Computed values

With LAK, we obtain for orthorhombic chromium monoboride (remark: in its own antiferromagnetic order) a magnetization M of 0.00 μB per atom. Calculations on C14 Os2La with HSE06+D3 yield a magnetization M of 0.11 μB per atom. Calculations on rock-salt SmTe in Fm-3m (4f electrons in the valence) with B3LYP yield a magnetization M of 3.00 μB per atom. Calculations on AlB2-type manganese diboride in #191 with r2SCAN+D4 (remark: in its own antiferromagnetic order) yield a magnetization M of 0.00 μB per atom. In the lab, it shows a saturation moment per atom of 0.0633 μB (AlB2 type). With r2SCAN+D4, we obtain for A15 Ti3Ir in Pm-3n a magnetization M of 0.09 μB per atom. With HSE06+D3, we obtain for CaCu5-type lanthanum pentanickel a magnetization M of 0.26 μB per atom. Calculations on Cs2KMnF6 in Fm-3m with vdW-DF3-opt2 yield a magnetization M of 0.40 μB per atom. Calculations on Co2TiGa in Fm-3m with r2SCAN+D3 (remark: in its own antiferromagnetic order) yield a magnetization M of 0.00 μB per atom. When it is measured, the saturation moment per atom is 0.1875 μB.